First-principles data

* BaSrZn2SiGa (P3m1, no. 156), lattice parameters set to BaSrZn2SiSn values: DFT-PBEsol (remark: doubtful) Drude plasma energy (mean over directions) 3.233 eV, Drude plasma energy (in the basal plane) 3.689 eV, Drude plasma energy (along c) 2.036 eV, resistivity times mean free path, ρλ (along c) 35.93 10⁻¹⁶ Ω m²
* Ta3Pd2 (I4/mmm, no. 139), lattice parameters set to V3Pd2 values: revTPSS density of states within about 0.2 eV of the Fermi level 0.592 states/eV per atom
* hexagonal-diamond Ge (P63/mmc), +2% uniaxial strain along [1-100]: DFT (LDA) energy relative to the unstrained cell 3.384 meV/atom, uniaxial stress, positive in tension 2.304 GPa
* Ba3Sr3P3I2Cl (Cm, no. 8): DFT-PBEsol volume 35 Å³ per atom
* MgTiPt6 (P4/mmm): DFT-HSE06 calculated band gap 0.0 eV
* Sc4Zn3Ga (R-3m, no. 166): DFT-PBEsol (remark: without LO-TO splitting) highest zone-center phonon frequency 231 cm⁻¹
* Na2TiTeO6 (R3): MACE-MPA-0 (machine-learned potential) volume 13 Å³ per atom
* Nb4W (I4/m, no. 87), +1.5% equibiaxial strain in (001): MACE-MPA-0 (machine-learned potential) volume 18 Å³ per atom
* LaZnPO (R-3m, no. 166): MACE-MPA-0 (machine-learned potential) volume 19 Å³ per atom
* Nb3Cu2AuZn6 (Cmmm, no. 65): DFT-HSE06 formation energy -0.1 eV per atom
* MgZn6Se6Te (R3m, no. 160): PET-OMat-S+D3(BJ) (machine-learned potential) volume 24 Å³ per atom
* HfSiC2 (Pmc21), -1.2% biaxial strain in the (001) plane: DFT-PBEsol lowest optical phonon at the zone centre (negative if imaginary) 69.96 cm⁻¹
* Mn2AlB2 MAB phase (Cmmm): BEEF-vdW net magnetic moment 0.1 μB per atom
* MnZn3O4 (P-43m, no. 215): r2SCAN+rVV10 formation energy -1.7 eV per atom
* InAl3AsSb3 (Cm, no. 8), +3% equibiaxial strain in (001): r2SCAN+D4 volume 30 Å³ per atom
* BaYNi2Si2 (P4mm): DFT-HSE06 (remark: doubtful: it relaxed to a cell whose proportions differ from the given one's by over 8%) formation energy -0.6 eV per atom
* CsPbCO3F (P-6m2, no. 187), +1.5% equibiaxial strain in (0001): PET-OMat-S (machine-learned potential) volume 19 Å³ per atom [experimental value: unstrained CsPbCO3F (P-6m2): volume 18.35 Å³/atom (293 K, diffraction)]
* CdTiTa (P4/nmm): MACE-MPA-0 (machine-learned potential) (remark: without LO-TO splitting) highest zone-center phonon frequency 202 cm⁻¹
* Re3MoSe2Te6 (P3m1, no. 156): DFT (LDA) calculated band gap 0.0 eV
* ordered GaSe0.5S0.5 (R3m, no. 160), -0.5% uniaxial strain parallel to [1-100]: SevenNet-l3i5+D3(BJ) (machine-learned potential) (remark: without LO-TO splitting) highest zone-center phonon frequency 315 cm⁻¹ [experimental value: unstrained GaSe0.5S0.5 (alloy, layered hexagonal, P63/mmc): highest zone-centre phonon 340 cm⁻¹ (Raman spectroscopy)]
* Zr2SSe2Te (P3m1, no. 156): rev-vdW-DF2 density of states within about 0.2 eV of the Fermi level 0.221 states/eV per atom
* AgInTe2 (I-42m, no. 121), +1% biaxial strain in (110), no Poisson relaxation: GW (G0W0 from r2SCAN) calculated smallest direct gap 1.840 eV [experimental value: unstrained AgInTe2 (I-42d): smallest direct gap 1.12 eV (300 K, absorption)]
* CaAl2C2 (P-3m1, no. 164): DFT (LDA) elastic Debye temperature 867.8 K
* Sn2Si3C4Ge (I-4m2, no. 119): DFT-PBEsol density of states within about 0.2 eV of the Fermi level 0.151 states/eV per atom